Cs2GeBr6 (Fm-3m), (110) surface, 15.1 Å film | HISS+SOC (remark: doubtful: it includes the strain energy of another functional's geometry) | γ_surf 0.09 J m⁻²
Lu2Si2O7 (P21/c), neutral He at an interstitial site, 44-atom cell | DD-r2SCANH | computed largest energy gap near the Fermi level 8.531 eV | computed gap between the highest occupied and lowest unoccupied levels 8.531 eV [experiment: undoped Lu2Si2O7 (C2/m): optical gap 7.15 eV (10 K, exciton peak in synchrotron VUV luminescence excitation)]
SnGe4S2Te3 (R3m) | PET-OMAD-S (machine-learned potential) | C44 28.52 GPa | isotropic Poisson ratio (VRH) 0.282 | polycrystalline longitudinal sound velocity 3.407 km s⁻¹ | speed of sound (shear waves, polycrystal) 1.878 km s⁻¹ | θD from the mean sound velocity 215.1 K
Ba2AuTe2F2 (P-4m2), neutral Ba vacancy, 28-atom cell, from the pure elements | LDA (remark: doubtful: it includes the strain energy of another functional's geometry) | E_f 6.38 eV
Ti4PtZn, (101) film, about 9 Å thick, with Mn for the outermost Ti | r²SCAN (remark: doubtful) | computed E_gap 0.00 eV
BeP2 (P21/c), (001)-oriented surface, 6.9 Å film | PBEsol+D3(BJ) | computed E_gap 1.20 eV
MnPdS2 (R-3m), (10-10) surface, 4.5 Å film | PBEsol | γ_surf 0.91 J m⁻²
Fe2Co2Ge, (0001) film, about 12 Å thick (on the ordered crystal's own axes), with Ru for the outermost Fe | HSE06 | magnetic moment per atom 1.73 μB/atom
CaAlSiH (P3m1), (11-20) surface, 4.1 Å film | HSE12 | CBM depth below vacuum 3.22 eV
La2Pd5Ge2 (P4/mmm), neutral Pd vacancy (12-fold site), 36-atom cell | HSEsol | electronic DOS in a window of about ±0.4 eV centered on the Fermi energy 0.372 states/eV per atom
Ta2BSe2, P-for-Se substitution in a sheet, 1 in 14 | r2SCAN+D3(BJ)-ATM | electronic DOS in a window of about ±0.4 eV centered on the Fermi energy 0.317 states/eV per atom
Ba4SiCl4 (C2/m), (010)-oriented surface, 9.3 Å film | MS1 | computed E_gap 0.71 eV
Pt3PdS8 (R-3m), two-dimensional crystal, 2 layers | PET-MAD-S 1.6+D3(BJ) (machine-learned potential) | cleaving energy 0.49 J m⁻²
LaInO (P4/nmm), neutral In-on-La antisite defect, 24-atom cell, from the pure elements | AM05 (remark: doubtful: it includes the strain energy of another functional's geometry) | E_f 4.22 eV
CaMgLa4S6 (P2/m) | r2SCAN+rVV10 | electronic DOS in a window of about ±0.4 eV centered on the Fermi energy 0.354 states/eV per atom
NiAl4 (I4/mmm) | r²SCAN | volume 14.3 Å^3/atom
AgIn2Te3I (Cm), (010)-oriented surface, 4.4 Å film | AM05 | computed E_gap 1.29 eV
VMo4Ge3 (C2/c), neutral Ge vacancy (next to 2 Ge and 8 Mo), 32-atom cell | r2SCAN+SOC | electronic DOS in a window of about ±0.4 eV centered on the Fermi energy 0.654 states/eV per atom
Pb2CdS3 (Cmcm), (001) surface, 11.7 Å film | HSE06 | ionization potential 4.89 eV
NiZrP2 (P4/nmm), (100)-oriented surface, 7.2 Å film | PET-OMat-S (machine-learned potential) | γ_surf 1.51 J m⁻²
ScPt2Zn (P63/mmc), (11-20)-oriented surface, 10.6 Å film | r2SCAN+SOC (remark: doubtful: it includes the strain energy of another functional's geometry) | γ_surf 1.55 J m⁻²
A15 Nb3Ir, vanadium-for-Ir substitution, 1 in 8 | MACE-MPA-0 (machine-learned potential) | energy of substitution 2.00 eV
Sn5Ge9 (Imm2), In-for-Sn substitution (site 3 of 5), 1 in 10 | rVV10 | electronic DOS in a window of about ±0.4 eV centered on the Fermi energy 0.164 states/eV per atom
SrNi4O8 (R-3m), Pd-for-Ni substitution (site 1 of 2), 1 in 8 | r²SCAN | a-axis lattice constant 5.734 Å | cell parameter along the c axis 17.73 Å | average distance from the dopant site to its 6 nearest neighbors 1.977 Å | volume change per atom 0.741 %